Calculated properties

Formula & Space group & Case & experimental value & Functional & Remark & Result \\
\hline
Si$_{5}$C & Imm2, #44 & - & - & GFN1-xTB (tight binding) & - & volume 18 Å³/atom \\
TaTi$_{2}$Ge$_{3}$ & P2/m, #10 & - & - & DFT-PBEsol & - & density 8.751 g/cm³; mean distance to the nearest neighbour 2.739 Å; lattice constant a 4.751 Å; lattice constant b 2.890 Å; lattice constant c 6.864 Å; β of the conventional cell 95.27 ° \\
ordered Na$_{1.5}$Li$_{0.5}$Te & P$\bar{4}$m2, #115 & - & - & DFT-PBEsol & - & formation energy -0.9 eV/atom \\
NaTlSe2 & R-3m & - & - & PBEsol+D3 & - & volume 24 Å³/atom \\
ScInF6 & Fm-3m & - & - & G0W0+BSE & - & binding energy of the lowest direct exciton 2.186 eV; energy of the lowest bright exciton 8.817 eV; refractive index at 589 nm with excitons 1.438 \\
Rb$_{4}$H$_{2}$ClBr & P2/m, #10 & at p = 6 GPa & - & DFT (r2SCAN) & - & calculated smallest direct gap 4.140 eV \\
SnVZr & I4/mmm, #139 & - & - & DFT-PBEsol & - & bulk modulus 134 GPa \\
Rh3PdGa2 & P2/m & - & - & DFT (r2SCAN) & - & lowest optical phonon at the zone centre (negative if imaginary) 63.17 cm⁻¹ \\
half-Heusler IrNbGe & - & - & - & DFT-PBEsol & doubtful & static dielectric constant 30 \\
BaIrRh & Imma & - & - & optB88-vdW & doubtful: it includes the strain energy of another functional's geometry & formation energy -0.2 eV/atom \\
AuIr$_{3}$Sr$_{2}$ & R$\bar{3}$m, #166 & - & - & DFT (r2SCAN) & - & resistivity times mean free path, ρλ (along c) 20.31 10⁻¹⁶ Ω m² \\
V$_{2}$Zr$_{4}$C$_{3}$ & P31m, #157 & - & - & SCAN & - & volume 15 Å³/atom \\
HgK$_{2}$F$_{5}$ & P4/mmm, #123 & - & - & DFT-PBEsol & doubtful: the cell is unstable against strain in DFT & elastic constant C11 26.08 GPa; elastic constant C12 6.51 GPa; elastic constant C13 14.60 GPa; elastic constant C33 51.49 GPa; elastic constant C44 -39.59 GPa \\
In$_{4}$Pt$_{7}$Pd & P$\bar{1}$, #2 & - & - & DFT-PBEsol & - & bulk modulus 196 GPa \\
RuB$_{2}$ & Pmmn, #59 & - & volume = 8.97 Å³/atom (diffraction) & rev-vdW-DF2 & - & volume 9 Å³/atom \\
ZnCuBa$_{2}$Ge$_{2}$ & P$\bar{6}$m2, #187 & - & - & DFT (r2SCAN) & - & density 5.651 g/cm³; mean distance to the nearest neighbour 2.823 Å; lattice constant a 4.337 Å; lattice constant c 9.902 Å; mean distance from the Ge site to its 3 nearest neighbours 2.504 Å \\
Au$_{2}$BaSiTe$_{3}$Se & P1, #1 & +0.8% axial strain in the [100] direction & - & DFT (r2SCAN) & - & volume 32 Å³/atom \\
Sn$_{3}$Zn$_{2}$Ba & P6/mmm, #191 & - & - & hybrid DFT (HSE06) & doubtful: it includes the strain energy of another functional's geometry & formation energy -0.2 eV/atom \\
ZnBa$_{2}$Si & R3m, #160 & - & - & DFT (r2SCAN) & doubtful & resistivity at 300 K 79 μΩ cm \\
Ga$_{2}$AlN$_{3}$ & Imm2, #44 & - & Ga2AlN3 (alloy, P63mc): band gap = 4.09 eV (film, photoluminescence peak) & GW (G0W0 from r2SCAN) & - & calculated band gap 4.1 eV \\
CdAg$_{2}$GeS$_{2}$Se$_{2}$ & Fmm2, #42 & - & - & DFT (r2SCAN) & - & formation energy -0.4 eV/atom \\
Ta2WSi6 & C222 & - & - & hybrid DFT (HSE06) & - & formation energy -0.4 eV/atom \\
D022 Ni$_{3}$W & - & - & - & AM05 & - & volume 11 Å³/atom \\
TaAlBa$_{2}$O$_{6}$ & Fm$\bar{3}$m, #225 & at p = 2 GPa & - & r2SCAN+D3(BJ)-ATM & - & volume 12 Å³/atom \\